Calculated properties

We ran DFT-r2SCAN on Bi3N5 (Imm2) and found that its atomic volume is 15 Å3/atom.
When orthorhombic NbVN2 (Pmm2, orthorhombic) (+2.25% biaxial strain in the (001) plane) is calculated with DFT-r2SCAN, the atomic volume is 10 Å3/atom.
When GeSi7 (Amm2) (+1% biaxial strain in the (100) plane) is calculated with DFT (LDA), the atomic volume is 20 Å3/atom.
When monoclinic TiSi2O6 (C2, monoclinic) is calculated with rigid-ion Morse (force field), the atomic volume is 14 Å3/atom.
When orthorhombic CoNi3Si8 (Cmmm, orthorhombic) (-1% uniaxial strain along [001]) is calculated with CHGNet 0.3.0 (machine-learned potential), the atomic volume is 13 Å3/atom.
We ran MACE-MPA-0 (machine-learned potential) on orthorhombic Ta2CN (Pmmm, orthorhombic) and found that its atomic volume is 11 Å3/atom.
We ran PET-OMat-S (machine-learned potential) on rhombohedral ZnMnTe2 (R3m, rhombohedral) (remark: not the ground state) and found that its atomic volume is 31 Å3/atom.
We ran PET-MAD-S 1.6 (machine-learned potential) on In4NPAs2 (R3m) and found that its atomic volume is 24 Å3/atom.
We ran DFT-PBE on orthorhombic Li2PdO2 (Immm, orthorhombic) and found that its atomic volume is 11 Å3/atom. Experiment gives Li2PdO2 (Immm) a volume of 10.41 Å³/atom (diffraction).
We ran rigid-ion Morse (force field) on Sn3SiO8 (C2/m) (+1% biaxial strain in the (001) plane) and found that its atomic volume is 11 Å3/atom.
We ran SevenNet-l3i5 (machine-learned potential) on Mg4TeSeS2 (Cm) and found that its atomic volume is 27 Å3/atom.
We ran SevenNet-0+D3(BJ) (machine-learned potential) on InGaSeTe (R3m) (-2% biaxial strain in the (0001) plane) and found that its atomic volume is 29 Å3/atom.